DFT results

rhombohedral Bi₆IrO₁₂ (R-3) by HSE → calculated band gap 1.15 eV
tetragonal Rh₂VO₆ (P4₂/mnm) by HSE → calculated band gap 0.00 eV
hexagonal CsFeSiO₄ (P6₃) by r²SCAN → calculated band gap 2.79 eV
monoclinic B₃P₃N₈ (Cc) by HSE → calculated band gap 5.01 eV
triclinic NaBa₃Sr₆Gd₃PtTe₁₂ (P1) by HSE → calculated band gap 0.55 eV
tetragonal AgCu₇Ir₈Re₈S₃₂ (I-42m) by HSE → calculated band gap 0.97 eV
tetragonal yttrium niobate by HSE → calculated band gap 5.46 eV; vs experimental value: YNbO4 (monoclinic fergusonite, C2/c): band gap 4.55 eV (powder, UV-vis diffuse reflectance)
InAlS2 (P3m1) by HSE → calculated band gap 1.48 eV
trigonal Mg₄Ru₂O₉ (P-3c1) by HSE → calculated band gap 2.77 eV
monoclinic CaHfGe₂ (P2₁/m) by r²SCAN → calculated band gap 0.00 eV
rhombohedral Zr₂Mn₅Sn₃ (R3m) by r²SCAN → calculated band gap 0.00 eV
monoclinic Li₃YMn₂Zr₂N₆ (Cm) by HSE → calculated band gap 2.24 eV
trigonal Zn₃O (P3m1) by r²SCAN → calculated band gap 0.00 eV
orthorhombic Mg₂HfSe₄ (Cmmm) by HSE → calculated band gap 1.81 eV
orthorhombic ScWAs₃ (Cmc2₁) by r²SCAN+rVV10 → calculated band gap 0.00 eV
tetragonal SrLa₂Te₄ (I-42d) by an optimally tuned hybrid with spin-orbit coupling → calculated band gap 1.83 eV
monoclinic Ca₂MoO₅ (P2₁/c), non-spin-polarized by r²SCAN → calculated band gap 3.38 eV
rhombohedral Ca₃AgRuO₆ (R-3c) by HSE → calculated band gap 2.29 eV
hexagonal TiCrB₄ (P6/mmm), non-spin-polarized by r²SCAN → calculated band gap 0.00 eV
cubic Mg₄GeSiO₈ (F-43m) by G0W0 with spin-orbit coupling → calculated band gap 7.44 eV
monoclinic BaIrO₄ (Pm) by HSE → calculated band gap 1.42 eV
orthorhombic SrZrNSF (Amm2) by r²SCAN → calculated band gap 1.95 eV
orthorhombic CoThCl₆ (Pnna) by HSE06+D3 → calculated band gap 4.49 eV
Y10TiB16O3 (P-3m1) by GGA-PBEsol → calculated band gap 0.00 eV